Calculated properties

Compound & Space group & lab value & Theory & Average volume per atom [Å³/atom] \\
\hline
CsAsTeO$_6$ & P4$_1$22, No. 91 & - & r²SCAN & 13.4 \\
KCaI$_3$ (potassium calcium iodide) & Cmcm, No. 63 & - & r2SCAN+rVV10 & 39.3 \\
InFr$_2$Br$_5$ & P4/mmm, No. 123 & - & r2SCAN+rVV10 & 40.7 \\
CsPtAg & P4/mmm & - & r²SCAN & 38.1 \\
VMn$_3$O$_4$ & Pm-3m, No. 221 & - & r2SCAN+U & 10.7 \\
PmLaO$_3$ & Cm, No. 8 & - & r²SCAN & 16.0 \\
CuF$_3$ (copper(III) fluoride) & R-3c, No. 167 & - & HSE & 11.4 \\
VCuF$_8$ & P-1, No. 2 & - & r2SCAN+U & 13.3 \\
InN (indium nitride) & F-43m, No. 216 & InN (P63mc): volume = 15.39 Å³/atom (diffraction) & r²SCAN & 15.6 \\
Y2Cu6Be11 & R-3m & - & GGA-PBE & 11.3 \\
PdCrCl6 & R3 & - & r2SCAN+U & 24.1 \\
ZrMn2Fe3P3 & Amm2 & - & r²SCAN & 13.2 \\